First-principles data

## InGaO3 [I4/mcm, no. 140]
DFT-r2SCAN results
V/N: 10.8 Å³ per atom
lab value: InGaO3 (P63/mmc): volume 11.42 Å³/atom (diffraction)